DFT results

compound, space group, system, theory, remark, result, lab value
β-Pb3P2O8, -, biaxially strained by +3% in the (11-20) plane, rev-vdW-DF2, -, cell volume per atom 14 Å³ per atom, unstrained Pb3P2O8 (C2/c): volume = 15.05 Å³/atom (diffraction)
YSc3InN5, Cm, +3.6% axial strain in the [010] direction, LDA, -, cell volume per atom 12 Å³ per atom, -
TiSi4C5, R3m, -, SevenNet-l3i5+D3(BJ) (machine-learned potential), without LO-TO splitting, highest optical phonon frequency at Γ 846 cm⁻¹, -
Sr2MgSn2O7, P-42_1m, -, r²SCAN, -, me* 0.42 mₑ, -
MoNbN2, P-6m2, "+1.6% strain along [0001], no Poisson relaxation", PBE, -, DOS within ~0.2 eV of EF 0.506 states/eV per atom; average vF 3.594 10⁵ m/s; energy relative to the unstrained structure 4.797 meV per atom; applied uniaxial stress (σ > 0 for tension) 9.268 GPa, -
Ca3Ag3P2As, P-6, -, PBE, doubtful, Voigt–Reuss–Hill shear modulus 39.24 GPa; Young's modulus E in the Hill approximation 98.11 GPa; C11 115.4 GPa; C12 38.66 GPa; C13 40.47 GPa; C33 118.9 GPa, -
Ta5Nb5Ge6, Cm, +1.2% shear strain between [010] and [100], PBEsol, -, mean NN distance 2.618 Å; shortest Ge–neighbor distance in the first coordination shell 2.542 Å; first-shell Ge bond distance (max.) 2.994 Å, -
TaNbSe5, I4mm, -, MACE-MPA-0 (machine-learned potential), without LO-TO splitting, highest optical phonon frequency at Γ 273 cm⁻¹, -
HfTiVN3, I4mm, biaxially strained by -1.2% in the (001) plane, r²SCAN, -, DOS within ~0.2 eV of EF 0.453 states/eV per atom; energy relative to the unstrained structure 6.465 meV per atom; average in-plane stress (σxx + σyy)/2 (tensile > 0) -9.094 GPa, -
rubidium trisulfide, Cmc2_1, fixed Cs2S3 cell, PBE, -, computed bandgap energy 1.3 eV, -
BST50, Cm, -, PBE0, -, computed smallest valence-to-conduction band gap at the same k-point 4.551 eV, "BaSrTi2O6 (alloy, Pm-3m): smallest direct gap = 3.96 eV (film, optical transmittance)"
YAlAs2, P4/mmm, -, PET-OMat-S (machine-learned potential), -, C44 21.43 GPa; isotropic Poisson ratio (VRH) 0.298; longitudinal wave speed cL in a polycrystal 5.084 km s⁻¹; transverse elastic wave velocity in the polycrystal 2.725 km s⁻¹; ΘD (elastic) 320.2 K, -